First-principles data

In the lab, Bi12TiO20 (I23) shows a refractive index of 2.56. We ran r2SCAN on Bi₁₂TiO₂₀ [#197] and found that its high-frequency dielectric constant ε_∞ is 5.71, its lattice contribution to the static dielectric constant is 35.9, its optical refractive index is 2.39, its linear birefringence is 0.000, its below-gap reflectance is 0.168 and its electronic part of the polarisability (α_el) is 77.8 Å³ per formula unit.

We ran r2SCAN+U on CaCr2O4 [Pmmn] and found that its r.m.s. amplitude of vibration of calcium parallel to the a axis at 298 K is 0.084 Å, its r.m.s. amplitude of vibration of calcium parallel to the b axis at 298 K is 0.063 Å, its 298 K rms displacement ⟨u_c²⟩^(1/2) of calcium atoms is 0.079 Å, its r.m.s. amplitude of vibration of chromium parallel to the a axis at 298 K is 0.055 Å, its r.m.s. amplitude of vibration of chromium parallel to the b axis at 298 K is 0.061 Å and its 298 K rms displacement ⟨u_c²⟩^(1/2) of chromium atoms is 0.053 Å.

When Y₂MnO₄(AsO₄) [#119] (calculated at 300 K) is calculated with r2SCAN+U, the percentage ratio of third-order to harmonic forces under classical thermal sampling is 16, the four-phonon percentage of the total scattering rate of heat-carrying phonons is 6 and the percent of lattice heat conduction due to interband phonon tunneling is 4.

We ran r2SCAN+rVV10 and r2SCAN on ScSbSe₃ [#160] and found that its C11 is 94.0 GPa, its C12 is 29.0 GPa, its C13 is 16.7 GPa, its C33 is 49.1 GPa, its C44 is 17.1 GPa and its C14 is -6.1 GPa.

We ran r2SCAN on orthorhombic calcium titanium oxide [#62] and found that its fixed-lattice dE_CBM/dT at 300 K is 0.13 meV/K, its CBM ZPR (fixed lattice) is -157 meV and its CB edge energy shift ΔE_c at 300 K excluding lattice expansion is -121 meV.

When CrV₃O₉ [#15] is calculated with HSE06, the high-frequency dielectric constant ε_∞ is 4.04, the optical refractive index is 2.01, the linear birefringence is 0.032, the below-gap reflectance is 0.113 and the electronic part of the polarisability (α_el) is 23.4 Å³ per formula unit.

We ran r2SCAN on Sc4Zr3O12 [P1] (remark: without LO-TO splitting) and found that its ω_max(Γ) is 759 cm^-1.

When YNiC2 [Amm2] is calculated with r2SCAN, the heat of formation is -0.44 eV atom⁻¹.